compound & space group & functional & atomic volume [Å³/atom] & observed \\
\hline
hexagonal TeY & P-6m2, No. 187 & LDA & 28 & TeY (Fm-3m): volume = 28.57 Å³/atom (diffraction) \\